Computed values

According to rVV10, rhombohedral Pb3Zn2S5 [R3m, No. 160] has an electron effective mass of 0.23 electron masses.
According to PET-OMat-S (machine-learned potential), tetragonal ordered Mg0.25Hg0.25Zn0.5S [I-42m, No. 121] has a formation energy of -0.8 eV per atom.
At the DSH level, Bi2Sn2O7 [C2/m] (at 12 GPa) shows a calculated band gap of 3.2 eV. Experimentally, Bi2Sn2O7 (phase not stated) at ambient pressure has an optical gap of 2.79 eV (powder, direct-transition Tauc plot, UV-vis diffuse reflectance).
According to PBEsol+SOC, BeMg3SeTeS2 [Cm] has a calculated smallest direct gap of 2.270 eV.
At the PET-OMat-S (machine-learned potential) level, tetragonal ordered Cd0.25Mg0.25Zn0.5Te [I-4, No. 82] shows a lowest optical phonon at the zone centre (negative if imaginary) of 47.97 cm⁻¹, a mean lattice thermal conductivity at 300 K of 6.425 W/(m K), a lattice thermal conductivity across the c axis at 300 K of 6.729 W/(m K), a lattice thermal conductivity along the c axis at 300 K of 5.817 W/(m K) and a mean lattice thermal conductivity at 300 K with a single isotope of each element of 6.574 W/(m K).
At the HSE06+D3(BJ) level, monoclinic ZrTiHfS6 [Cm, No. 8] shows a formation energy of -1.8 eV per atom.
At the r2SCAN+D3(BJ)-ATM level, Sc2CdO4 [R3m] (remark: without LO-TO splitting) shows a highest zone-center phonon of 624 cm⁻¹.
At the LDA level, tetragonal PdNi3Si2 [P4mm, No. 99] shows a volume of 12 Å³ per atom.
At the PET-MAD-S 1.6 (machine-learned potential) level, wurtzite GaP (+1.5% biaxial strain in the (11-20) plane) shows an energy relative to the unstrained cell of 4.950 meV/atom and a mean in-plane stress, positive in tension of 2.558 GPa.
At the HSE06 level, Co2P2O7 [C2/m] shows a lowest optical phonon at the zone centre (negative if imaginary) of 91.46 cm⁻¹.
According to HSE12, TeO3 [R-3c] has a calculated band gap of 3.6 eV. Experiment gives it a band gap of 3.25 eV (VF3-type rhombohedral (phase I, beta-TeO3), powder).
At the r2SCAN level, Sc2Co3Ir3B4 [Cmmm] (remark: doubtful: the cell and its end members may not have kept one structure) shows an energy of mixing from ScIr3B2 and ScCo3B2 in the P6/mmm structure of 3.518 meV/atom.